DFT results

monoclinic Mg₂Nb₂O₇ [C2/m]
functional: hybrid DFT (HSE06)
volume per atom: 12.4 A^3/atom

monoclinic KLaP₂S₆ [P2₁/c]
functional: r2SCAN+rVV10
volume per atom: 24.0 A^3/atom
experimental value: volume = 24.10 Å³/atom (169 K, diffraction)

hexagonal NbSi₂N₄ [P6₃/mmc]
functional: DFT (r2SCAN)
volume per atom: 10.8 A^3/atom

tetragonal Li₂Ca₄SbAsO₂ [P4/mmm]
functional: r2SCAN+rVV10
volume per atom: 18.6 A^3/atom

rhombohedral SiC [R-3]
functional: DFT (r2SCAN)
volume per atom: 14.3 A^3/atom
experimental value: SiC (24-layer polytype, R3m): volume = 10.37 Å³/atom (diffraction)

cubic LiPdBe₄ [F-43m]
functional: DFT (r2SCAN)
volume per atom: 9.6 A^3/atom

cubic Sc₃MoN₄ [Pm-3m]
functional: DFT (r2SCAN)
volume per atom: 11.0 A^3/atom

tetragonal Zr₂FeNiSb₂ [I-42d]
functional: DFT (r2SCAN)
volume per atom: 18.8 A^3/atom